Simulation summary

Calculations on orthorhombic CGe3Si2 in #44 (uniaxial strain ε = +3% along [001]) with PBE yield a density of states within about 0.2 eV of the Fermi level of 0.065 states/eV per atom.
Calculations on hexagonal strontium iron nitride Sr3FeN3 in #176 (cell parameters taken from Ba3FeN3) with PBE (remark: doubtful) yield a density of states within about 0.4 eV of the Fermi level of 0.226 states/eV per atom.
Calculations on MgGaAlSe4 in I-4 (at 4 GPa) with r2SCAN yield a change in volume of -8.361 %.
With PBE+D3(BJ), we obtain for Sb2Te2ClI in P3m1 (remark: without LO-TO splitting) a highest zone-center phonon frequency of 201 cm⁻¹.
Calculations on rhombohedral Co-Cu-Al compound CoCu2Al2 in #160 with SevenNet-l3i5 (machine-learned potential) yield a formation energy of -0.11 eV per atom.
With Stillinger-Weber (force field), we obtain for a sheet of WMoS4 (-0.75% biaxial strain in its plane) an energy relative to the unstrained cell of 1.450 meV/atom and a mean in-plane stress, positive in tension of -1.126 N/m.
Calculations on trigonal CNNbTa in #156 (uniaxial strain ε = -2.4% along [0001]) with PBEsol yield a density of states within about 0.2 eV of the Fermi level of 0.484 states/eV per atom, a mean Fermi velocity of 3.927 10⁵ m/s, an energy relative to the unstrained cell of 16.21 meV/atom and a uniaxial stress, positive in tension of -19.99 GPa.
Calculations on orthorhombic barium titanium ruthenium oxide Ba2TiRuO6 in #25 with HSE06 yield a largest spin moment on one atom of 1.380 μB.
With PBEsol, we obtain for lithium niobate-type FeO3Ti (cell parameters taken from MnTiO3) a density of states within about 0.2 eV of the Fermi level of 0.715 states/eV per atom.
Calculations on tetragonal Ge2HfO8Zr in #115 with MACE-MPA-0 (machine-learned potential) yield a volume of 12.8 Å³ per atom.
With GW (G₀W₀@PBE), we obtain for tetragonal BaTiO3 in P4mm a calculated band gap of 3.33 eV. Measurements on it find a band gap of 3.3 eV (n-type).
With PET-MAD-S 1.6+D3(BJ) (machine-learned potential), we obtain for orthorhombic zirconium hafnium titanium oxide Zr2HfTiO8 in #71 (biaxial ε∥ = -1.6%, (001) plane) an energy relative to the unstrained cell of 12.20 meV/atom and a mean in-plane stress, positive in tension of -10.45 GPa.
With PBE, we obtain for tetragonal zirconium molybdenum sulfide ZrMoS5 in #107 (under 4 GPa) a density of states within about 0.2 eV of the Fermi level of 0.435 states/eV per atom.
Calculations on orthorhombic Co-Cu-Sn compound CoCu2Sn in #59 with PBEsol yield a formation energy of 0.05 eV per atom.
With optB88-vdW, we obtain for a sheet of ZrNBr (+2% biaxial strain in its plane) an ionization potential of 6.66 eV.
With PBEsol, we obtain for orthorhombic Bi2Hf4KNaO12 in #25 (biaxial ε∥ = +1%, (100) plane) a calculated band gap of 3.42 eV.
With HSE06@PBE, we obtain for AgLi3H8N4 in I-4 (+1.5% biaxial strain in the (001) plane) a calculated smallest direct gap of 3.534 eV.
Calculations on trigonal Cd6SeTe5 in #157 (biaxial ε∥ = +2.4%, (0001) plane) with bond-order (force field) yield an energy relative to the unstrained cell of 8.615 meV/atom and a mean in-plane stress, positive in tension of 1.717 GPa.
With PBEsol, we obtain for monoclinic indium gallium aluminum nitride InGaAlN3 in #9 (biaxial ε∥ = +1.2%, (100) plane) an energy relative to the unstrained cell of 3.252 meV/atom and a mean in-plane stress, positive in tension of 3.882 GPa.
Calculations on cubic cesium potassium tin chloride CsKSnCl6 in #216 (uniaxial strain ε = -0.8% along [001]) with PBE yield a density of 2.882 g/cm³, a mean distance to the nearest neighbour of 2.750 Å, a shortest distance from Sn to its first shell of neighbours of 2.473 Å, a longest distance from Sn to its first shell of neighbours of 2.477 Å and a mean transverse strain of 0.266 %.
Calculations on orthorhombic Ru-Al compound RuAl2 in #70 with r2SCAN yield a shear modulus (Hill average) of 115.1 GPa, a Young's modulus (Hill average) of 285.6 GPa, a Poisson's ratio (Hill average) of 0.241, a longitudinal speed of sound in a polycrystal of 7.350 km/s and a transverse speed of sound in a polycrystal of 4.293 km/s.
With PBE, we obtain for monoclinic ordered PtS1.25Se0.75 in #6 (remark: doubtful: it includes the strain energy of another functional's geometry) a formation energy of -0.35 eV per atom.
Calculations on an ultrathin sheet of Pt3S2Se6Sn (uniaxial Δa/a0 = -0.8%, with a the shortest lattice vector) with PBE yield an electron affinity of 4.52 eV.
Calculations on triclinic AsBi3O7 in #2 (biaxial ε∥ = +1%, (001) plane) with PBE yield a lattice constant a of 6.513 Å, a lattice constant b of 7.213 Å, a lattice constant c of 7.532 Å, a density of 8.207 g/cm³, a mean distance to the nearest neighbour of 2.009 Å and a shortest distance from As to its first shell of neighbours of 1.842 Å.
Calculations on trigonal tantalum niobium nitride TaNbN in #156 (uniaxial strain ε = +0.5% along [0001]) with PBEsol yield a mean transverse strain of -0.165 %.
Calculations on trigonal ordered ZnSe0.5Te0.5 in #156 with PBEsol yield a lowest optical phonon at the zone centre (negative if imaginary) of 41.38 cm⁻¹.
With rev-vdW-DF2, we obtain for VAsI in P-6m2 a formation energy of -0.21 eV per atom.
Calculations on tetragonal bismuth scandium oxide BiScO3 in #99 (under 16 GPa) with MACE-MPA-0 (machine-learned potential) yield a lowest optical phonon at the zone centre (negative if imaginary) of -112.9 cm⁻¹.
With LDA, we obtain for Mo3Mn3IrPd in Pm a density of 11.93 g/cm³, a mean distance to the nearest neighbour of 2.513 Å, a lattice constant a of 5.340 Å, a lattice constant b of 4.203 Å, a lattice constant c of 5.347 Å and a β of the conventional cell of 119.4 °.
With PBE+D3(BJ), we obtain for monoclinic GaNbS2Se2 in #6 a volume of 21.5 Å³ per atom.
Calculations on AlB3N3P in Imm2 (at 1.5 GPa) with HSE06@PBE yield a calculated smallest direct gap of 2.986 eV.
Calculations on NaCl-type SZr with MACE-MPA-0 (machine-learned potential) yield a volume of 17.9 Å³ per atom. Measurements on SZr (P4/nmm) find a volume of 19.88 Å³/atom (diffraction).